Computed values

1. orthorhombic Ga₅N₄As [Imm2, #44]: PBEsol (remark: without LO-TO splitting) highest-frequency Γ mode without LO–TO splitting 633 cm^-1
2. rhombohedral Sr₂AuAl [R3m, #160]: HSE06 (remark: without LO-TO splitting) highest-frequency Γ mode without LO–TO splitting 253 cm^-1
3. cubic Ta₃Nb [Fm3̄m, #225]: PBEsol bulk resistivity at room temperature 13.5 uOhm cm
4. orthorhombic BaGeF₄ [Amm2, #38]: HSE06+BSE E_b (lowest direct exciton) 1.710 eV, photon energy of the first optically allowed exciton resonance 4.205 eV, index of refraction n at a wavelength of 589 nm accounting for electron-hole attraction 1.784
5. hexagonal SrZnOTe [P6₃mc, #186]: LMBJ average electron effective mass 0.41 m₀
6. cubic LiTiRhPb [F4̄3m, #216], +1% [001] uniaxial strain: PBEsol static dielectric constant κ 36.1
7. rhombohedral Ga₃AlBP₅ [R3m, #160]: HISS+SOC atomic volume 18.4 Å^3/atom
8. hexagonal KBeSb [P6₃/mmc, #194]: DD-r2SCANH computed minimum direct band gap 2.080 eV
9. tetragonal Zr₂Al₃ [P4/m, #83]: LDA E_form -0.52 eV/atom; vs lab value: Zr2Al3 (orthorhombic Zr2Al3 type (oF40), Fdd2): formation enthalpy -298 kJ/mol (298 K, solution calorimetry in liquid Al)
10. GaScO3 [R3c]: PBEsol E_form -2.74 eV/atom
11. trigonal Ti₆N [P3̄1m, #162]: HSE06 computed band gap E_g 0.00 eV
12. orthorhombic Mn₃WB₈ [Fmmm, #69]: MACE-MPA-0 (machine-learned potential) E_form -0.27 eV/atom
13. cubic aluminum orthoniobate [F4̄3m, #216]: BLYP ν_H 0.392, polycrystalline longitudinal sound velocity 7.503 km/s, transverse acoustic velocity v_T in polycrystalline form 3.159 km/s, Debye temperature derived from elastic moduli 364.5 K
14. Bi2SnSe5 [P1]: TM computed minimum direct band gap 1.267 eV
15. orthorhombic NbAuLi [Cmme, #67], at p = 9 GPa: PBEsol lowest zone-center optical phonon frequency (negative if imaginary) 52.19 cm^-1
16. tetragonal Cu₃Al [I4/mmm, #139]: PBEsol bulk resistivity at room temperature 4.5 uOhm cm
17. monoclinic Zn₃CdSTe₃ [Cm, #8]: HSE06 atomic volume 27.9 Å^3/atom
18. tetragonal Mn₂RuAl₃ [P4/mmm, #123]: r²SCAN atomic volume 13.6 Å^3/atom
19. orthorhombic molybdenum monophosphide [Pnma, #62]: HSE06 (remark: doubtful: it includes the strain energy of another functional's geometry) energy relative to the WC-type phase 112.2 meV per atom
20. WVRu6 [P-6m2]: PBEsol+DMFT largest local d moment surviving at long times in the paramagnet 0.340 μB, largest unscreened (instantaneous) d-shell local moment 1.881 μB, mass enhancement m*/m 1.198
21. rhombohedral graphite (carbon) [R3̄m, #166], -2.4% biaxial (0001) strain at constant perpendicular cell length: GFN1-xTB (tight binding) energy difference ΔE with respect to the unstrained lattice 49.65 meV per atom, average in-plane stress (σ_xx + σ_yy)/2 (tensile > 0) -41.08 GPa
22. tetragonal Sr₂BaAl [P4mm, #99]: PBEsol lowest zone-center optical phonon frequency (negative if imaginary) 52.29 cm^-1
23. tetragonal Au₂ZnGeTe₄ [I4̄2m, #121]: vdW-DF2 atomic volume 34.7 Å^3/atom
24. tetragonal WMoPt₂ [I4/mmm, #139]: LDA atomic volume 14.7 Å^3/atom
25. 2H-tungsten(IV) sulfide, at p = 4.5 GPa: r2SCAN+rVV10 computed minimum direct band gap 1.992 eV; vs lab value: WS2 (P63/mmc) at ambient pressure: smallest direct gap 2.0 eV (300 K, A exciton transition energy, exciton binding not added)
26. orthorhombic SrCaAl₂ [Amm2, #38]: PBEsol E_form -0.19 eV/atom
27. trigonal InGaAl₄P₆ [P3m1, #156], (0001) plane strained biaxially by -3%: r²SCAN lattice parameter along the a axis 3.801 Å, unit-cell parameter c 19.54 Å, ρ 3.249 g/cm³, average distance from each atom to its closest neighbor 2.353 Å, minimum distance from In to its nearest neighbors 2.452 Å, d_max from In to its first coordination shell 2.535 Å
28. orthorhombic KAuSe [Pnma, #62]: r²SCAN direction-averaged hole mass m_h (harmonic mean) 1.870 m₀, largest normal-mode wavenumber at the simulation cell's Brillouin-zone center 234.6 cm^-1
29. 2H-SiGe, under +3.6% shear between [112̄0] and [0001]: Tersoff (force field) energy difference ΔE with respect to the unstrained lattice 4.399 meV per atom, shear stress τ 1.830 GPa
30. monoclinic Na₂Li₂SnO₄ [C2/m, #12]: r²SCAN (remark: without LO-TO splitting) highest-frequency Γ mode without LO–TO splitting 606 cm^-1
31. tetragonal Mg₂KInS₄ [I4̄2m, #121]: LDA (remark: doubtful) direction-averaged hole mass m_h (harmonic mean) 1.991 m₀
32. rhombohedral ScLiSe₂ [R3m, #160]: HLE17 direction-averaged hole mass m_h (harmonic mean) 0.495 m₀